hexagonal InGaS$_2$ (No. 186) by DFT (LDA) → c$_{13}$ 18.60 GPa, c$_{33}$ 58.02 GPa, c$_{44}$ 14.08 GPa, Poisson's ratio (Voigt–Reuss–Hill average) 0.270
rhombohedral Li$_6$SbBi (No. 166) by DFT-PBE → c$_{13}$ 0.32 GPa, c$_{33}$ 90.60 GPa, c$_{44}$ 21.05 GPa, Poisson's ratio (Voigt–Reuss–Hill average) 0.184, polycrystalline P-wave velocity 3.872 km/s, speed of sound (shear waves, polycrystal) 2.409 km/s
tetragonal SrCaTe$_2$ (No. 123) by PBEsol+D3 → c$_{13}$ 14.03 GPa, c$_{33}$ 108.4 GPa, c$_{44}$ 19.19 GPa, Poisson's ratio (Voigt–Reuss–Hill average) 0.249, polycrystalline P-wave velocity 4.130 km/s, speed of sound (shear waves, polycrystal) 2.387 km/s
tetragonal InNaO (No. 123) by DFT (LDA) → c$_{13}$ 25.52 GPa, c$_{33}$ 259.9 GPa, c$_{44}$ 40.91 GPa, Poisson's ratio (Voigt–Reuss–Hill average) 0.221, polycrystalline P-wave velocity 4.683 km/s, speed of sound (shear waves, polycrystal) 2.804 km/s
trigonal Al$_4$TeSe$_2$S (No. 156) by PBE+D3(BJ) → c$_{13}$ 10.02 GPa, c$_{33}$ 36.71 GPa, c$_{44}$ 9.20 GPa, Poisson's ratio (Voigt–Reuss–Hill average) 0.247
trigonal ZrTiS$_2$Se$_2$ (No. 156) by r2SCAN+rVV10 → c$_{13}$ 9.58 GPa, c$_{33}$ 38.47 GPa, c$_{44}$ 11.71 GPa, Poisson's ratio (Voigt–Reuss–Hill average) 0.220
Al2SeS (P-6m2) by PBE+D3 → c$_{13}$ 12.06 GPa, c$_{33}$ 43.36 GPa, c$_{44}$ 8.98 GPa, Poisson's ratio (Voigt–Reuss–Hill average) 0.262
tetragonal NaAgTe (No. 129) by DFT-PBE → c$_{13}$ 22.01 GPa, c$_{33}$ 44.61 GPa, c$_{44}$ 11.71 GPa, Poisson's ratio (Voigt–Reuss–Hill average) 0.324, polycrystalline P-wave velocity 2.863 km/s, speed of sound (shear waves, polycrystal) 1.460 km/s
hcp iridium by DFT-PBEsol → c$_{13}$ 257.8 GPa, c$_{33}$ 668.9 GPa, c$_{44}$ 107.6 GPa
ScGaAl2N4 (P4mm) by DFT-PBE → c$_{13}$ 147.1 GPa, c$_{33}$ 350.7 GPa, c$_{44}$ 205.2 GPa, Poisson's ratio (Voigt–Reuss–Hill average) 0.203, polycrystalline P-wave velocity 9.372 km/s, speed of sound (shear waves, polycrystal) 5.722 km/s
rhombohedral YTlO$_3$ (No. 155) by DFT-PBE → c$_{13}$ 86.68 GPa, c$_{33}$ 151.9 GPa, c$_{44}$ 33.88 GPa, Poisson's ratio (Voigt–Reuss–Hill average) 0.359, polycrystalline P-wave velocity 4.801 km/s, speed of sound (shear waves, polycrystal) 2.251 km/s
wurtzite aluminum antimonide (No. 186) by DFT-PBEsol → c$_{13}$ 27.32 GPa, c$_{33}$ 110.1 GPa, c$_{44}$ 22.44 GPa, Poisson's ratio (Voigt–Reuss–Hill average) 0.279, empirical-model Hv 4.227 GPa, polycrystalline P-wave velocity 4.654 km/s [measured: AlSb (F-43m): Poisson's ratio 0.26 (polycrystal, 298 K), Knoop hardness 4 GPa, longitudinal speed of sound 4.91 km/s]
TaNbC2 (P-3m1) by DFT-PBEsol → c$_{13}$ 186.6 GPa, c$_{33}$ 662.9 GPa, c$_{44}$ 141.4 GPa, Poisson's ratio (Voigt–Reuss–Hill average) 0.262, polycrystalline P-wave velocity 7.047 km/s, speed of sound (shear waves, polycrystal) 4.004 km/s
hexagonal RhCu (No. 187) by DFT-PBEsol → c$_{13}$ 137.3 GPa, c$_{33}$ 359.6 GPa, c$_{44}$ 55.07 GPa, largest local spin magnetic moment μ$_{spin}$ 0.377 μ_B
1T-PtSe2 (P-3m1) by PBE+D3(BJ) → c$_{13}$ 43.45 GPa, c$_{33}$ 63.39 GPa, c$_{44}$ 45.98 GPa, Poisson's ratio (Voigt–Reuss–Hill average) 0.242 [measured: PtSe2 (layered, P-3m1): C33 31.8 GPa (film, low-frequency Raman and coherent phonon spectroscopy)]
trigonal ZrSSe (No. 156) by PBE+D3(BJ) → c$_{13}$ 9.85 GPa, c$_{33}$ 49.22 GPa, c$_{44}$ 14.00 GPa, Poisson's ratio (Voigt–Reuss–Hill average) 0.214
tetragonal Al$_2$AsSb (No. 115) by DFT-PBEsol → c$_{13}$ 46.31 GPa, c$_{33}$ 92.44 GPa, c$_{44}$ 42.71 GPa
Zn4Se3Te (P3m1) by DFT-r2SCAN → c$_{13}$ 33.45 GPa, c$_{33}$ 119.3 GPa, c$_{44}$ 23.20 GPa, Poisson's ratio (Voigt–Reuss–Hill average) 0.298, polycrystalline P-wave velocity 4.253 km/s, speed of sound (shear waves, polycrystal) 2.279 km/s
tetragonal Li$_4$BaSe$_2$I$_2$ (No. 123) by DFT-PBEsol → c$_{13}$ 13.18 GPa, c$_{33}$ 31.02 GPa, c$_{44}$ 4.81 GPa, Poisson's ratio (Voigt–Reuss–Hill average) 0.320, polycrystalline P-wave velocity 3.145 km/s, speed of sound (shear waves, polycrystal) 1.617 km/s
tetragonal LaBi$_2$O$_4$Cl (No. 123) by DFT-PBEsol → c$_{13}$ 30.72 GPa, c$_{33}$ 85.53 GPa, c$_{44}$ 12.14 GPa, Poisson's ratio (Voigt–Reuss–Hill average) 0.317, polycrystalline P-wave velocity 3.740 km/s, speed of sound (shear waves, polycrystal) 1.938 km/s
YInN2 (R-3m) by DFT-PBE → c$_{13}$ 81.00 GPa, c$_{33}$ 284.4 GPa, c$_{44}$ 60.91 GPa, Poisson's ratio (Voigt–Reuss–Hill average) 0.290, polycrystalline P-wave velocity 6.098 km/s, speed of sound (shear waves, polycrystal) 3.316 km/s
hexagonal tantalum carbide (No. 187), at the lattice parameters of MoC by DFT-PBEsol → c$_{13}$ 250.8 GPa, c$_{33}$ 1048 GPa, c$_{44}$ 134.7 GPa, Poisson's ratio (Voigt–Reuss–Hill average) 0.315, polycrystalline P-wave velocity 6.780 km/s, speed of sound (shear waves, polycrystal) 3.524 km/s [measured: unstrained TaC (Fm-3m): Poisson's ratio 0.24 (298 K)]
trigonal CdH$_2$O$_2$ (No. 164) by DFT (LDA) → c$_{13}$ 35.83 GPa, c$_{33}$ 77.05 GPa, c$_{44}$ 21.66 GPa, Poisson's ratio (Voigt–Reuss–Hill average) 0.314
tetragonal NaAgCl$_2$ (No. 123) by DFT-PBEsol → c$_{13}$ 26.74 GPa, c$_{33}$ 69.95 GPa, c$_{44}$ 9.74 GPa, Poisson's ratio (Voigt–Reuss–Hill average) 0.356, polycrystalline P-wave velocity 3.797 km/s, speed of sound (shear waves, polycrystal) 1.795 km/s